| Crystal | Space group | Method | Remark | Result | measured |
|---|---|---|---|---|---|
| MgLu₂O₄ | Fd3̄m | HSE06 | - | calculated minimum direct energy gap 5.44 eV; calculated Eg^SOC 5.40 eV | - |
| AlGaSc₂O₆ | P31m | HSE06+D3 | - | calculated minimum direct energy gap 5.53 eV; calculated Eg^SOC 5.53 eV; mass density 4.55 g/cc; energy relative to competing phases 12 meV/atom | - |
| WSi2N4 | R-3m | r²SCAN | - | calculated minimum direct energy gap 2.57 eV | - |
| TaGaBa₂O₆ | Fm3̄m | HSE06 | - | calculated minimum direct energy gap 5.52 eV | - |
| HfPbO₃ | Pnma | HSE06 | - | calculated minimum direct energy gap 3.38 eV | HfPbO3 (perovskite, Pbam): band gap 3.4 eV (optical measurement) |
| NaSn2O3(OH)3 | Cm | HSE06 | - | calculated minimum direct energy gap 4.54 eV | - |
| MoZr₁₅O₆N₁₈ | R3 | r²SCAN | - | calculated minimum direct energy gap 1.68 eV | - |
| SmTiO2N | Pmn21 | HSE06 | 4f levels left out | calculated minimum direct energy gap 2.82 eV | - |
| FeMgLaBaO₅ | P4mm | HSE06 | - | calculated minimum direct energy gap 3.83 eV; mass density 5.92 g/cc; energy relative to competing phases 34 meV/atom | - |
| MgGeV2O8 | P1 | HSE06 | - | calculated minimum direct energy gap 4.50 eV; mass density 3.59 g/cc; energy relative to competing phases 31 meV/atom | - |
| In₂CdGeN₄ | I4̄2m | HSE06 | - | calculated minimum direct energy gap 1.15 eV | - |
| RbAlSe2 | C2/c | HSE06 | - | calculated minimum direct energy gap 3.71 eV | - |
| NiBiKTeO₆ | Pc | r²SCANh | - | calculated minimum direct energy gap 3.73 eV; mass density 7.05 g/cc; energy relative to competing phases 49 meV/atom | - |
| cristobalite-type PON | I2₁2₁2₁ | HSE06 | - | calculated minimum direct energy gap 7.28 eV | - |
| Sr2SnO4 | P42/ncm | HSE06 | - | calculated minimum direct energy gap 4.56 eV; calculated Eg^SOC 4.57 eV | Sr2SnO4 (Cmce): optical gap 4.6 eV (roughly, at an unstated temperature, by optical absorption) |
| CdS2 | Pnnm | HSE06 | - | calculated minimum direct energy gap 2.07 eV; calculated Eg^SOC 1.69 eV | - |
| AgKSe | P4/nmm | r²SCAN+rVV10 | - | calculated minimum direct energy gap 0.92 eV | - |
| HfLuCaO₃N | Pnma | PBE0 | - | calculated minimum direct energy gap 4.53 eV; calculated Eg^SOC 4.46 eV; mass density 8.68 g/cc; energy relative to competing phases 18 meV/atom | - |
| AcRbTe₂ | R3̄m | HSE06 | - | calculated minimum direct energy gap 3.02 eV; mass density 5.37 g/cc | - |
| LiGeSeS | P1 | HSE06 | - | calculated minimum direct energy gap 2.36 eV; calculated Eg^SOC 2.35 eV | - |
| Ca₂Na₂SiTe | R3̄m | HSE06 | - | calculated minimum direct energy gap 1.36 eV | - |
| VTaCa₂O₆ | P2₁/c | HSE06 | - | calculated minimum direct energy gap 2.75 eV; mass density 5.83 g/cc; energy relative to competing phases -27 meV/atom | - |
| Nb₂₀HfGdLi₂O₃₂ | P1 | HSE06 | - | calculated minimum direct energy gap 0.90 eV | - |
| AlCuI₄ | I4̄ | HSE06 | - | calculated minimum direct energy gap 4.03 eV; calculated Eg^SOC 3.80 eV; mass density 4.02 g/cc; energy relative to competing phases -27 meV/atom | - |